formula; space group; case; method; result; experimental value
W2Co3Ni3; R32, No. 155; biaxial ε∥ = +2.25%, (0001) plane; r2SCAN meta-GGA; "lattice parameter a 6.851 angstrom; unit-cell edge length c 7.033 angstrom; mass density 12.56 g/cc; mean nearest-neighbor separation 2.379 angstrom; minimum distance from Co to its nearest neighbors 2.326 angstrom; first-shell Co bond distance (max.) 2.569 angstrom"; -
CsCrSe2; R-3m, No. 166; -; GGA-PBEsol; "lattice parameter a 3.855 angstrom; unit-cell edge length c 23.53 angstrom; mass density 5.639 g/cc; mean nearest-neighbor separation 2.787 angstrom"; -
MnFePd3Ni3; C2/m; -; GGA-PBEsol; "lattice parameter a 7.289 angstrom; unit cell dimension b 7.440 angstrom; unit-cell edge length c 5.194 angstrom; mass density 10.03 g/cc; mean nearest-neighbor separation 2.597 angstrom; lattice angle β of the conventional cell 134.6 degrees"; -
SrBi2O4; C2/m, No. 12; -; r2SCAN+D3(BJ); "lattice parameter a 19.25 angstrom; unit cell dimension b 4.338 angstrom; unit-cell edge length c 6.006 angstrom; mass density 7.560 g/cc; mean nearest-neighbor separation 2.132 angstrom; lattice angle β of the conventional cell 93.55 degrees"; a = 19.301, b = 4.356, c = 6.105 Å (X-ray powder diffraction, on the paper's own axes), density 7.392 g/cm³ (from XRD lattice parameters)
C9H9ClO3; P2_1, No. 4; -; r2SCAN+D3(BJ); "lattice parameter a 6.219 angstrom; unit cell dimension b 6.910 angstrom; unit-cell edge length c 10.48 angstrom; mass density 1.527 g/cc; mean nearest-neighbor separation 1.160 angstrom; lattice angle β of the conventional cell 104.3 degrees"; a = 6.377, b = 6.972, c = 10.514 Å (122 K, on the paper's own axes)